* WNbCSi (R3m, no. 160): optB88-vdW V/N 13.9 A^3/atom
* rutile SnO2 (P42/mnm): DFT (r2SCAN) V/N 12.1 A^3/atom; vs experiment: volume 11.91 Å³/atom (diffraction)
* SiGe3N4O2 (P1), -1.6% uniaxial strain along [010]: MACE-MPA-0+D3(BJ) (machine-learned potential) V/N 13.3 A^3/atom
* pyrargyrite (silver thioantimonite), -0.8% biaxial strain in the (0001) plane: PET-OMAD-S+D3(BJ) (machine-learned potential) V/N 19.8 A^3/atom; vs experiment: unstrained Ag3SbS3 (R3c): volume 21.94 Å³/atom (diffraction)
* CaC2-type barium peroxide: DFT-PBEsol V/N 16.0 A^3/atom; vs experiment: volume 16.52 Å³/atom (diffraction)
* IrAl5 (R-3c, no. 167): revPBE V/N 15.5 A^3/atom
* B3 lithium chloride: DFT (r2SCAN) V/N 20.4 A^3/atom; vs experiment: LiCl (Fm-3m): volume 17.00 Å³/atom (diffraction)
* MgAg2Sc (Fm-3m, no. 225): vdW-DF-C09 V/N 18.4 A^3/atom
* ordered Hg0.5Zn0.5S (P3m1, no. 156), -1.6% uniaxial strain along [0001]: PET-MAD-S 1.6 (machine-learned potential) V/N 22.5 A^3/atom
* CoNiGe2 (Pmn21), +1% biaxial strain in the (001) plane: PET-OMAD-S (machine-learned potential) V/N 13.0 A^3/atom
* hexagonal molybdenum phosphide: DFT (r2SCAN) V/N 14.5 A^3/atom; vs experiment: volume 14.35 Å³/atom (diffraction)
* SiH (P-3m1, no. 164), -2% biaxial strain in the (0001) plane: PET-MAD-S 1.6+D3(BJ) (machine-learned potential) V/N 16.4 A^3/atom; vs experiment: unstrained SiH (P-3m1): volume 17.15 Å³/atom (diffraction)
* B2 MgAg (Pm-3m), +3% uniaxial strain along [110]: EAM (force field) V/N 19.7 A^3/atom; vs experiment: unstrained MgAg (Pm-3m): volume 17.64 Å³/atom (diffraction)
* TlGaSeTe (Fmmm, no. 69): DFT-PBEsol V/N 27.5 A^3/atom
* cadmium sulfide (CdS) (R3m, no. 160): DFT-PBEsol V/N 24.8 A^3/atom; vs experiment: CdS (F-43m): volume 24.81 Å³/atom (diffraction)
* Mo3Ir (Pm-3n), +1.5% biaxial strain in the (110) plane: PET-OMat-S (machine-learned potential) V/N 15.7 A^3/atom
* ordered W0.5Mo0.5 (Cmmm, no. 65): DFT (r2SCAN) V/N 15.8 A^3/atom
* sodium bismuth fluoride (NaBiF4) (R-3m, no. 166): DFT (LDA) V/N 14.1 A^3/atom
* Sn2TiSe3Te3 (P3m1, no. 156): optB88-vdW V/N 28.4 A^3/atom
* brookite titanium dioxide, +0.5% biaxial strain in the (001) plane: DFT-PBEsol V/N 10.7 A^3/atom; vs experiment: unstrained TiO2 (Pbca): volume 10.72 Å³/atom (diffraction)
* HfWCN (P3m1): PET-OMat-S (machine-learned potential) V/N 11.3 A^3/atom
* SnSi5C6 (P3m1, no. 156), +1.5% uniaxial strain along [0001]: DFT-PBEsol V/N 11.4 A^3/atom
* NaMg4LaP4 (P2/m, no. 10): DFT-PBEsol V/N 21.9 A^3/atom
* NbCo2 (P6422, no. 181), at 4.5 GPa: DFT-PBE V/N 12.7 A^3/atom; vs experiment: NbCo2 (Fd-3m) at ambient pressure: volume 12.95 Å³/atom (diffraction)
* Mo3Re (P4/mmm, no. 123): DFT (r2SCAN) V/N 15.5 A^3/atom
* ordered Ta0.5Nb1.5VC3 (C2/m, no. 12): PET-MAD-S 1.6 (machine-learned potential) V/N 10.6 A^3/atom
* NaBaTiBiO6 (F-43m, no. 216), +2% uniaxial strain along [001]: PET-OMAD-S (machine-learned potential) V/N 13.4 A^3/atom
* BaLa2Zr (P-6m2, no. 187): PET-OMat-S (machine-learned potential) V/N 36.3 A^3/atom
* CoRuSi2 (P4mm), at 9 GPa: DFT-PBEsol V/N 11.6 A^3/atom
* FeCoNi (I4mm, no. 107): DFT-PBEsol V/N 10.8 A^3/atom
* ordered Mg0.5Zn0.5O (P3m1, no. 156), -4.5% biaxial strain in the (0001) plane: SevenNet-l3i5 (machine-learned potential) V/N 11.7 A^3/atom
* A-type Y2O3 (P-3m1): DFT-PBEsol V/N 13.2 A^3/atom; vs experiment: Y2O3 (Ia-3): volume 14.87 Å³/atom (diffraction)